First-principles data

## Mg6GeO8 (Fm-3m)
HSE06 results
calculated band gap: 6.23 eV

## Ge3TeSe2 (C2/m)
HSE06 results
calculated band gap: 0.11 eV

## ordered Mg₀.₅Cd₀.₂₅Zn₀.₂₅O (Pmn2₁)
HSE06 results
calculated band gap: 3.14 eV

## YCBr (C2/m)
optB86b-vdW results
calculated band gap: 0.00 eV
observed: band gap 0 eV (a metal, no gap)

## K₂TlGdI₆ (P2₁/c)
r2SCAN+rVV10 results
calculated band gap: 2.34 eV

## Mn₆SbO₁₂ (R-3)
r2SCAN results
calculated band gap: 0.00 eV

## FeSi-type RuSi (P213)
r2SCAN0 results
calculated band gap: 1.50 eV
observed: band gap 0.26 eV (electrical transport)

## NbCoSn (F-43m)
HSE06 results
calculated band gap: 1.44 eV